{"formula": "Mn3InGaAs4", "sg": "P3m1", "xc": "r2SCAN+rVV10", "remark": "the magnetic order is undecided", "maximum local magnetic moment [μB]": 3.88, "volume magnetization μ_0M [T]": 0.73, "Fermi-level spin polarization magnitude [%]": 9, "energy by which FM order is favored over the best competing order [meV per magnetic atom]": 0.0}
{"formula": "LiMgCoMo3N6", "sg": "P-6c2", "xc": "DFT-r2SCAN", "density [g/cm3]": 6.75, "E_coh per atom [eV per atom]": 5.19, "N(E_F) [per eV per atom]": 0.123}
{"formula": "TlNi2Te2", "sg": "I4/mmm", "xc": "DFT-r2SCAN", "density [g/cm3]": 8.22, "energy relative to the most stable decomposition products [meV per atom]": 47, "E_coh per atom [eV per atom]": 3.37, "N(E_F) [per eV per atom]": 0.53}
{"formula": "NiPd3Cu2", "sg": "P-3m1", "xc": "DFT-PBEsol", "density [g/cm3]": 10.85, "energy relative to the most stable decomposition products [meV per atom]": 43, "N(E_F) [per eV per atom]": 1.02}
{"formula": "Sr2Fe2O5", "sg": "Ima2", "xc": "r2SCAN+U", "shear modulus of elasticity [GPa]": 57, "Young's modulus E [GPa]": 149}
{"formula": "Fe17O24", "sg": "Cm", "xc": "r2SCAN+U", "atomic volume [Å³ per atom]": 11.0}
{"formula": "ScCo2H", "sg": "C2/m", "xc": "DFT-r2SCAN", "maximum local magnetic moment [μB]": 1.75, "volume magnetization μ_0M [T]": 0.47, "Fermi-level spin polarization magnitude [%]": 40, "energy by which FM order is favored over the best competing order [meV per magnetic atom]": 6}
{"formula": "Bi2SnS5", "sg": "P2_1/m", "xc": "r2SCAN+rVV10", "formation energy [eV per atom]": -0.44}
{"formula": "Y3TiO6", "sg": "P1", "xc": "r2SCAN+U", "maximum local magnetic moment [μB]": 0.69, "volume magnetization μ_0M [T]": 0.00, "energy by which FM order is favored over the best competing order [meV per magnetic atom]": -1}
{"formula": "AlTaO4", "sg": "I4_1/a", "xc": "DFT-PBEsol", "bulk modulus K [GPa]": 255}
{"formula": "Zn2Au2O3", "sg": "P2_1/c", "xc": "DFT-r2SCAN", "atomic volume [Å³ per atom]": 13.4}
{"formula": "Co3AlO6", "sg": "R3", "xc": "derived from VASP (r2SCAN) and from the RPA on formation and cohesion (on r2SCAN's orbitals)", "absolute difference between the RPA and DFT formation energies [eV per atom]": 0.08}
{"formula": "TaB6", "sg": "P-3m1", "xc": "DFT-r2SCAN", "density [g/cm3]": 7.13, "energy relative to the most stable decomposition products [meV per atom]": 207, "E_coh per atom [eV per atom]": 6.58, "N(E_F) [per eV per atom]": 0.12}
{"formula": "Fe8Ti3O18", "sg": "C2/m", "xc": "r2SCAN+U", "bulk modulus K [GPa]": 116}
{"formula": "Na3FeF6", "sg": "R-3m", "xc": "a learned potential, on a structure that the potential relaxed and DFT didn't", "mean atomic volume of the structure optimised with a machine-learned potential and not with DFT [Å³ per atom]": 12.88, "MLIP formation energy (MLIP-relaxed structure, no DFT relaxation) [eV per atom]": -2.823, "ΔE_MLIP vs. competing phases (MLIP-relaxed, not DFT-relaxed) [meV per atom]": 77, "experimental value": "Na3FeF6 (P21): volume = 12.60 Å³/atom (diffraction)"}
{"formula": "InMo3N5", "sg": "P-1", "xc": "DFT-r2SCAN", "atomic volume [Å³ per atom]": 12.3}